Pt2NCl in P-4m2, no. 115, (001) plane strained biaxially by +0.8% by DFT-PBEsol (remark: without LO-TO splitting) → top optical phonon 735 cm-1
In3Sn in Cmmm, +1.5% biaxial strain in the (010) plane, other dimensions held by DFT-PBE (remark: without LO-TO splitting) → top optical phonon 99 cm-1
PtRhNb6 in P4/mmm, no. 123 by PET-MAD-S 1.6 (machine-learned potential) (remark: without LO-TO splitting) → top optical phonon 235 cm-1
GaAlP2 in P-4m2, no. 115, uniaxially strained by -2.25% along [110] by PET-OMAD-S (machine-learned potential) (remark: without LO-TO splitting) → top optical phonon 429 cm-1
Ga2PAs in P3m1, no. 156, [11-20], [1-100] shear strain component = +4.5% by DFT-PBEsol (remark: without LO-TO splitting) → top optical phonon 350 cm-1
AlGa3P2Sb2 in Amm2, no. 38 by PBEsol+D3 (remark: without LO-TO splitting) → top optical phonon 417 cm-1
β-HgS in F-43m, no. 216 by DFT-r2SCAN (remark: without LO-TO splitting) → top optical phonon 156 cm-1; vs experimental value: HgS (F-43m): highest zone-centre phonon = 177 cm⁻¹ (film, optical spectra)
WS2 in P63/mmc, no. 194, (0001) plane strained biaxially by -2% by DFT (LDA) (remark: without LO-TO splitting) → top optical phonon 451 cm-1; vs experimental value: unstrained WS2 (P63/mmc): highest zone-centre phonon = 438.3 cm⁻¹ (powder, 300 K, infrared reflectance)
AgSrOF in P4/nmm, no. 129, external pressure of 4 GPa by DFT-PBE (remark: without LO-TO splitting) → top optical phonon 380 cm-1
Al2CuAg in P-6m2, no. 187, (0001) plane strained biaxially by -1% by EAM (force field) (remark: doubtful: it relaxed to a cell whose proportions differ from the given one's by over 8%; without LO-TO splitting) → top optical phonon 272 cm-1
theta-TaN, (0001) plane strained biaxially by -0.5% by DFT-PBE (remark: without LO-TO splitting) → top optical phonon 537 cm-1
WHfN2 in P-6m2, no. 187 by PET-OMAD-S (machine-learned potential) (remark: without LO-TO splitting) → top optical phonon 587 cm-1